Simulation summary

In the lab, ThOS (P4/nmm) shows a = 3.958, c = 6.747 Å (100 K, diffraction). We ran vdW-DF3-opt2 on ThOS in P4/nmm and found that its lattice constant a is 3.960 Å and its lattice constant c is 6.751 Å. Measurements on GdRh2 (Fd-3m) find a saturation moment per atom of 2.27 μB (cubic Laves). We ran revPBE+D3 on cubic GdRh2 in Fd-3m and found that its net magnetic moment is 2.3 μB per atom. We ran r²SCAN0 on LaTe3 in Cmcm and found that its volume is 33 Å³ per atom. We ran r²SCANh on orthorhombic InI (indium(I) iodide) in Cmcm (at the r2SCAN+rVV10 geometry) and found that its calculated least direct gap is 1.82 eV. We ran DD-r²SCANH on cubic NdN (neodymium mononitride) in Fm-3m (at the r2SCAN geometry) (remark: 4f levels left out) and found that its calculated least direct gap is 0.46 eV. Experimentally, AgGaO2 (R-3m) has a bulk modulus of 172 GPa (delafossite, powder, high-pressure X-ray diffraction). When α-silver gallium oxide is calculated with PBE0, the bulk modulus is 157 GPa. Experimentally, Th3Si2 (P4/mbm) has a = 7.835, c = 4.154 Å (tetragonal). When tetragonal Th3Si2 in P4/mbm is calculated with vdW-DF2, the lattice constant a is 8.066 Å and the lattice constant c is 4.265 Å. In the lab, VOCl (Pmmn) shows a volume of 16.44 Å³/atom (diffraction). We ran HSE on orthorhombic VOCl (vanadium(III) oxide chloride) in Pmmn and found that its volume is 19 Å³ per atom. Measurements on CuP2 (P21/c) find a = 5.8, b = 4.806, c = 7.526 Å (X-ray diffraction, on the paper's own axes). We ran optB88-vdW on monoclinic CuP2 (copper diphosphide) in P2_1/c and found that its lattice constant a is 5.814 Å, its lattice constant b is 4.853 Å, its lattice constant c is 7.586 Å and its cell angle β is 112.41 degrees. In the lab, CaFeSi2O6 (C2/c) shows a formation enthalpy of -2844.2 kJ/mol (hedenbergite, 298 K). We ran RPBE on CaFeSi2O6 hedenbergite and found that its formation energy is -2.3 eV per atom. We ran vdW-DF2 on gamma-Ge3N4 in Fd-3m and found that its calculated band gap is 0.9 eV. Experimentally, Ca3Cr2Si3O12 (Ia-3d) has a bulk modulus of 162 GPa (uvarovite, powder, isothermal, static compression). We ran MS2 on Ca3Cr2Si3O12 garnet and found that its bulk modulus is 159 GPa.